Formula & Symmetry & experiment & Method & Volume per atom [Å^3/atom] \\
\hline
NaNS$_2$O$_4$F$_2$ & P2$_1$/c, monoclinic & volume = 14.50 Å³/atom (298 K, diffraction) & r2SCAN & 14.4 \\
Pd$_3$InSn$_2$ & P2$_1$/m, monoclinic & - & r2SCAN & 19.6 \\
SrPdAl & Pbcm & - & r2SCAN & 23.1 \\
Ag$_2$InSnTe$_4$ & I$\bar{4}$2m, tetragonal & - & r2SCAN+rVV10 & 34.5 \\
Sc5PtCu2 & I4/mcm & - & r2SCAN & 19.4 \\
Cs2LiMoCl6 & R-3m & - & r2SCAN+U+rVV10 & 26.7 \\
CuAsSe2 & Pna21 & - & r2SCAN & 23.8 \\
Li$_5$NpN$_4$ & Immm, orthorhombic & - & r2SCAN & 10.7 \\
BaLaCuTe$_3$ & P2$_1$/m, monoclinic & BaLaCuTe3 (Pnma): volume = 32.60 Å³/atom (diffraction) & r2SCAN+rVV10 & 34.7 \\
Ca$_5$VN$_5$ & Pbcm, orthorhombic & volume = 15.46 Å³/atom (295 K, diffraction) & r2SCAN & 15.3 \\
κ-Hf$_9$Mo$_4$S & - & - & r2SCAN & 19.7 \\
Zr$_4$Fe$_7$Ge$_6$ & Im$\bar{3}$m, cubic & - & r2SCAN & 15.1 \\
TiPd$_8$Cu$_2$ & C2/m, monoclinic & - & r2SCAN & 14.3 \\
Rb$_3$LaO$_3$ & Imma, orthorhombic & - & r2SCAN & 24.0 \\
WO$_2$IBr & Cc, monoclinic & - & r2SCAN+rVV10 & 23.3 \\
Ni$_2$InGe & P2$_1$/m, monoclinic & - & r2SCAN & 15.2 \\